| Crystal | Symmetry | Method | Volume [Å³ per atom] | experiment |
|---|---|---|---|---|
| As₁₆S₁₅Sb₂Si₁₅ | P1, triclinic | rev-vdW-DF2 | 23.7 | - |
| MgV2O6 | C2/m | HSE06 | 13.2 | volume = 11.28 Å³/atom (diffraction) |
| Bi₂MgO₆ (magnesium bismuthate) | P321, trigonal | r2SCAN | 12.3 | - |
| Y3AlO6 | Cmc21 | r2SCAN | 13.1 | - |
| SnSe5 | C2/m | r²SCAN+rVV10 | 25.3 | - |
| C₃Hf₄O | Pm-3m, cubic | PBEsol | 12.0 | - |
| Fe₂Ge₂Mn₃Si | Cmcm, orthorhombic | r2SCAN | 13.1 | - |
| TaAsO4 | Pna21 | r2SCAN | 13.3 | - |
| Ti2Ga3N | P-3m1 | r²SCAN+rVV10 | 14.1 | - |
| DyO₄Pa | I4₁/amd, tetragonal | r2SCAN | 12.8 | - |
| O₃TiV | R-3, rhombohedral | r2SCAN | 10.3 | - |
| CsFO₂Te | Cm, monoclinic | r²SCAN+rVV10 | 20.4 | - |